ZrSiPo (P4/nmm, #129) by DFT (r2SCAN) → calculated E_gap 0.00 eV
La₃MoO₇ (Pmn2₁, #31) by r2SCAN+U (remark: the magnetic order is undecided) → largest local moment 0.54 μB, magnetization 0.07 T, FM stabilisation energy against the most favourable competing order 0.0 meV per magnetic atom
CuGa5Se8 (P-42m) by DFT (r2SCAN) → optical dielectric constant calculated with r2SCAN 7.74 [experimental value: electronic permittivity = 7 (polycrystal, 295 K, Sellmeier fit to ellipsometric refractive index)]
cadmium carbodiimide (R-3m, #166) by hybrid DFT (HSE06) → calculated E_gap 3.59 eV
silver bismuth tungstate (C2/m, #12) by hybrid DFT (HSE06) → calculated direct band gap 4.08 eV, calculated band gap with SOC 3.46 eV, mass per unit volume 8.19 g/cm3, energy above the lowest-energy combination of other phases -8 meV per atom
Co₂FeAl (Fm-3m, #225) by r2SCAN+DMFT at 600 K with a fixed double counting, paramagnetic, with an assumed rate for phonons → ρ_DMFT(600 K) 209 μΩ cm, thermopower S (DMFT, PM phase, 600 K) -24 μV K⁻¹
Pt₅B₂ (C2/m, #12) by DFT (r2SCAN) → hyperbolic bandwidth 0.00 eV, C* 7, L* 79, redness (a*) 3, CIELAB b* 7, minimum principal-axis plasma energy ħω_p,min 5.46 eV
Cd₃Te₂S (P3m1, #156) by DFT (r2SCAN) → phonon thermal conductivity κph in the direction where it is highest, from the Boltzmann equation with r2SCAN at room temperature 3.59 W m⁻¹ K⁻¹, isotopically pure average lattice thermal conductivity at room temperature (r2SCAN, BTE) 3.59 W m⁻¹ K⁻¹, r2SCAN BTE 4ph share of heat-carrying phonon scattering at room temperature 27.3 %, cutoff MFP giving half of the total lattice thermal conductivity at room temperature by the BTE with the r2SCAN meta-GGA 110.1 nm, r2SCAN-BTE κl ∥ a at room temperature 3.59 W m⁻¹ K⁻¹, lattice thermal cond. κ_latt ∥ b (T = 300 K, r2SCAN, Boltzmann eq.) 3.59 W m⁻¹ K⁻¹